Hf2NbCN2 (Imm2); r²SCAN+rVV10; computed band gap: 0.0 eV
Ta₅V₅N₁₂ (P321, no. 150); HSE06 hybrid DFT; computed band gap: 0.0 eV
InGa₅N₆ (P31m, no. 157); DFT (PBEsol); computed band gap: 1.4 eV
mixed-valence perovskite CsAuI₃; HSE06@PBE; computed band gap: 1.2 eV; vs observed: band gap 1.31 eV
PbSnAs2 (R3m), +1.6% biaxial strain in the (0001) plane; PBE+D3(BJ); computed band gap: 0.0 eV
cubic perovskite BaZrO₃, uniaxial strain ε = +2% along [111]; HSE06@PBE; computed band gap: 4.9 eV; vs observed: unstrained BaZrO3 (cubic perovskite, Pm-3m): band gap 4.74 eV (UV-visible transmittance)
MgCdZn₂O₄ (Amm2, no. 38), uniaxial strain ε = +1% along [100]; PBE0@PBE; computed band gap: 3.0 eV
HfSSe (P3m1); HSE06 hybrid DFT; computed band gap: 1.4 eV
PbSO₄ (Pmn2₁, no. 31); PW91; computed band gap: 4.0 eV
ZrHf2O6 (C222), on the lattice of GeHf2O6; DFT (PBEsol); computed band gap: 4.5 eV
HfVO₄ (Cmmm, no. 65); PW91; computed band gap: 0.0 eV
In3GaAlAs5 (R3m), on the lattice of In3GaAlP5; DFT-LDA; computed band gap: 0.4 eV
Ti₂NbCo₄Al₅ (Pm, no. 6), -2.25% equibiaxial strain in (100), other strain components zero; DFT (PBEsol); computed band gap: 0.0 eV
SrSn2Si2 (P-3m1), +2.25% uniaxial strain along [0001], other dimensions held; DFT-LDA; computed band gap: 0.0 eV
InGa₂Sb₃ (Imm2, no. 44); PBE+D3; computed band gap: 0.0 eV
B2 NiMn (Pm3̄m, no. 221), under an applied pressure of 10 GPa; DFT (PBE); computed band gap: 0.0 eV; vs observed: NiMn (L1_0, P4/mmm) at ambient pressure: band gap 0 eV (a metal, no gap)
CdPbSeTe (P3m1, no. 156); DFT (PBEsol); computed band gap: 0.6 eV
Mg₂SnGeO₆ (R3, no. 146), +2% equibiaxial strain in (112̄0), other strain components zero; HSE06@PBE; computed band gap: 3.4 eV
CdIn (Pmmn), -1.5% biaxial strain in the (001) plane; DFT (PBE); computed band gap: 0.0 eV
CuAlCl2Br2 (Cm); PBEsol0; computed band gap: 3.9 eV; vs observed: CuAlCl2Br2 (alloy, P-42c): optical gap 4.39 eV (diffuse reflectance onset)
MoP (P-6m2), +2% biaxial strain in the (10-10) plane, other dimensions held; vdW-DF-cx; computed band gap: 0.0 eV; vs observed: unstrained MoP (P-6m2): band gap 0 eV (a metal, no gap)
cubic spinel Ge₃N₄; r2SCAN meta-GGA; computed band gap: 2.6 eV
Ga₅AlN₅P (P3m1, no. 156), (0001) biaxial strain, ε = +3%; DFT (PBE); computed band gap: 0.0 eV
ZnCl₂ (R3̄m, no. 166); HSE06 hybrid DFT; computed band gap: 5.5 eV
CoFe (Cmmm), -0.5% uniaxial strain along [001]; DFT (PBEsol); computed band gap: 0.0 eV; vs observed: unstrained CoFe (phase not stated): band gap 0 eV (metallic, no gap)
Pt₃SSe₅ (P3m1, no. 156); DFT (PBE); computed band gap: 0.0 eV
Sc₅InN₆ (P2/m, no. 10), uniaxial strain ε = -2% along [010]; PBEsol0; computed band gap: 2.1 eV
Ag₅FBr₄ (I4/mmm, no. 139), under an applied pressure of 3 GPa; PBE+D3(BJ); computed band gap: 0.0 eV
InAlB2N4 (Pm); DFT (PBE); computed band gap: 0.8 eV
CaPbTi₂O₆ (Pmm2, no. 25); DFT (PBEsol); computed band gap: 2.4 eV
NaLiP₂Se₄ (Cm, no. 8), lattice parameters set to NaLiAs₂Se₄ values; DFT (PBEsol); computed band gap: 0.3 eV
orthorhombic BaPbO₃; DFT (PBE); computed band gap: 0.2 eV